- MgScIrNi in F-43m: HSE (remark: without LO-TO splitting) ω_max(Γ) 315 cm⁻¹
- M-yttrium tantalate in C2/c: r²SCAN (remark: without LO-TO splitting) ω_max(Γ) 820 cm⁻¹; vs observed: highest zone-centre phonon 825 cm⁻¹ (powder, Raman at room temperature)
- cadmium oxide in P3m1: PET-MAD-S 1.6 (machine-learned potential) (remark: without LO-TO splitting) ω_max(Γ) 461 cm⁻¹; vs observed: CdO (rocksalt, Fm-3m): highest zone-centre phonon 262 cm⁻¹ (infrared measurements)
- tungsten digermanide in I4/mmm, ε_[110] = -0.5%, uniaxial: optB88-vdW (remark: without LO-TO splitting) ω_max(Γ) 250 cm⁻¹
- HgIn4Sb4S in R3m: GGA-PBEsol (remark: without LO-TO splitting) ω_max(Γ) 292 cm⁻¹
- yttrium(III) selenide in Fddd, using the Y2S3 cell parameters: MACE-MPA-0 (machine-learned potential) (remark: without LO-TO splitting) ω_max(Γ) 230 cm⁻¹
- HfZrMn4 in F-43m: GGA-PBEsol (remark: without LO-TO splitting) ω_max(Γ) 331 cm⁻¹
- CoIr7 in Fm-3m: HISS (remark: without LO-TO splitting) ω_max(Γ) 237 cm⁻¹
- Nb3Au in Pm-3n, -0.5% biaxial strain in the (110) plane: r²SCAN (remark: without LO-TO splitting) ω_max(Γ) 220 cm⁻¹
- 3R-niobium disulfide, +3% shear deformation between [11-20] and [0001]: r²SCAN+D3(BJ) (remark: without LO-TO splitting) ω_max(Γ) 392 cm⁻¹; vs observed: unstrained NbS2 (3-layer polytype, R3m): highest zone-centre phonon 450 cm⁻¹ (Raman spectroscopy)
- Sc2RuIn in P4/mmm, at 1.5 GPa: HSE (remark: without LO-TO splitting) ω_max(Γ) 315 cm⁻¹
- Pt4Pd3In in I4/mmm: GGA-PBEsol (remark: without LO-TO splitting) ω_max(Γ) 207 cm⁻¹
- Ti6InPb in Pm-3: r²SCAN (remark: without LO-TO splitting) ω_max(Γ) 325 cm⁻¹
- Sn2Sb2Te5 in P-3m1: rVV10 (remark: without LO-TO splitting) ω_max(Γ) 148 cm⁻¹
- NbS in P-6m2: r²SCAN (remark: without LO-TO splitting) ω_max(Γ) 366 cm⁻¹
- AlNb2Ru3 in P4/mmm: GGA-PBEsol (remark: without LO-TO splitting) ω_max(Γ) 349 cm⁻¹
- ordered Sn0.75Ge0.25O2 in Immm: r²SCAN (remark: without LO-TO splitting) ω_max(Γ) 801 cm⁻¹
- TaMnRh2 in P4/mmm: r²SCAN (remark: doubtful: it relaxed to a cell whose proportions differ from the given one's by over 8%; without LO-TO splitting) ω_max(Γ) 251 cm⁻¹
- BaSr4N2Se2 in C2/m, on the lattice of BaSr4N2S2: GGA-PBEsol (remark: without LO-TO splitting) ω_max(Γ) 384 cm⁻¹
- VAu7 in Fm-3m: GGA-PBEsol (remark: without LO-TO splitting) ω_max(Γ) 179 cm⁻¹
- CuInSb in Fmmm: r²SCAN (remark: without LO-TO splitting) ω_max(Γ) 147 cm⁻¹
- In4AlAsP4 in R3m: PET-MAD-S 1.6+D3(BJ) (machine-learned potential) (remark: without LO-TO splitting) ω_max(Γ) 443 cm⁻¹
- Sr6Ag3AlSn2 in C2, ε_[001] = -1%, uniaxial: r²SCAN (remark: without LO-TO splitting) ω_max(Γ) 221 cm⁻¹
- ScGe2NbO8 in I-4: PET-MAD-S 1.6+D3(BJ) (machine-learned potential) (remark: without LO-TO splitting) ω_max(Γ) 799 cm⁻¹